Computed values

rock salt CdO by r2SCAN+D4 (remark: without LO-TO splitting) → ω_max(Γ) 270 cm-1 [measured: highest zone-centre phonon = 262 cm⁻¹ (rocksalt, infrared measurements)]
NaB3O5 in P2_1/c, #14 by vdW-DF3-opt2 → ΔEf -2.51 eV per atom [measured: formation enthalpy = -2299.1 kJ/mol (monoclinic, 298 K)]
Li2Pt3B in P4_332, #212 by HSEsol → ΔEf -0.63 eV per atom
L21 Pd2ZrIn by PBE+D3 → a 6.546 Å [measured: a = 6.536 Å (polycrystal, powder XRD)]